{"compound": "Hf4 S2 Se8 Zr1", "space_group": "P3m1", "method": "r²SCAN+D3(BJ)", "hole effective mass mh* harmonically averaged over directions [m₀]": 0.295}
{"compound": "Ge1 Si3 V2", "space_group": "Amm2", "method": "PET-OMAD-S (machine-learned potential)", "volume [Å³ per atom]": 12.9}
{"compound": "HfMoO5", "space_group": "I4mm", "method": "CHGNet 0.3.0 (machine-learned potential)", "volume [Å³ per atom]": 19.4}
{"compound": "PbSnCdS3", "space_group": "I4mm", "method": "PBE", "remark": "doubtful: it includes the strain energy of another functional's geometry", "ΔEf [eV atom⁻¹]": -0.48}
{"compound": "Ga1 Mn3 N1", "space_group": "Pm-3m", "method": "PBEsol", "near-Fermi-level density of states (DOS, window half-width ≈ 0.2 eV) [states/eV per atom]": 0.672, "spin polarization near the Fermi level [%]": -28.46, "maximum local spin moment [Bohr magnetons]": 0.993, "measured": "ordered moment 2.34 μB (cubic, for Mn, 4.2 K)"}
{"compound": "3R-MoSe2", "space_group": "R3m", "method": "LDA", "theoretical lowest direct bandgap [eV]": 1.488, "measured": "MoSe2 (P63/mmc): smallest direct gap 1.54 eV (spectroscopic ellipsometry)"}
{"compound": "Cd1 Hg1 S1 Se1", "space_group": "R3m", "system": "[0001] axis strained uniaxially by -1%", "method": "PBEsol", "remark": "without LO-TO splitting", "highest-frequency Γ mode without LO–TO splitting [1/cm]": 260}
{"compound": "Sb2Se2Te", "system": "sheet, +2.25% uniaxial strain in its plane, at right angles to a shortest lattice vector", "method": "r²SCAN", "nearest-neighbor distance averaged over all atoms [Å]": 2.875, "out-of-plane distance between the outermost atoms [Å]": 7.080, "shortest Sb nearest-neighbour distance [Å]": 2.805, "longest Sb bond length in the first coordination shell [Å]": 3.169, "lateral strain ε_lat (in-plane) [%]": -0.661}
{"compound": "O2 Si1", "space_group": "C222_1", "system": "[001] axis strained uniaxially by +1%", "method": "PBEsol", "strain energy [meV atom⁻¹]": 0.112, "longitudinal stress in uniaxial tension (+) or compression (−) [GPa]": 0.442}
{"compound": "O5 Sn1 W1", "space_group": "Pmn2_1", "method": "PET-MAD-S 1.6 (machine-learned potential)", "remark": "without LO-TO splitting", "highest-frequency Γ mode without LO–TO splitting [1/cm]": 965}
{"compound": "Na1 Nb1 S2", "space_group": "P6_3/mmc", "system": "(10-10) plane strained biaxially by +1.5%", "method": "PBEsol", "hole effective mass mh* harmonically averaged over directions [m₀]": 0.659, "strain energy [meV atom⁻¹]": 4.078, "avg. in-plane stress (+ = tension) [GPa]": 2.403}
{"compound": "C15b ZrNi5", "system": "(111) plane strained biaxially by -1.2%", "method": "SevenNet-l3i5 (machine-learned potential)", "volume [Å³ per atom]": 12.4}
{"compound": "Z phase (NbCrN)", "system": "(001) plane strained biaxially by -1.5%", "method": "PBE", "lattice strain perpendicular to the (001) planes [%]": 0.859}
{"compound": "TaNbS2Te2", "space_group": "P3m1", "method": "optB88-vdW", "theoretical band gap [eV]": 0.00}
{"compound": "As4 Ga5 Sb1", "space_group": "Cm", "system": "[010] axis strained uniaxially by +3%", "method": "GFN1-xTB (tight binding)", "strain energy [meV atom⁻¹]": 4.745, "longitudinal stress in uniaxial tension (+) or compression (−) [GPa]": 1.970}
{"compound": "D023 ZrAl3", "space_group": "I4/mmm", "method": "revTPSS", "near-Fermi-level density of states (DOS, window half-width ≈ 0.2 eV) [states/eV per atom]": 0.271}